DFT results

* Hg3BeS4 [P-43m, #215], (001) biaxial strain, ε = +1.2%: HSE06 volume 23 A^3/atom
* BiAuCs2 [Cmcm, #63]: HSE06 volume 45 A^3/atom
* InK3F6 [I4/m, #87]: PET-MAD-S 1.6+D3(BJ) (machine-learned potential) volume 17 A^3/atom [expt.: InK3F6 (Fd-3): volume = 17.36 Å³/atom (diffraction)]
* CaZrN2 [R-3m], P2/m order with 50% unlike pairs: PBEsol volume 13 A^3/atom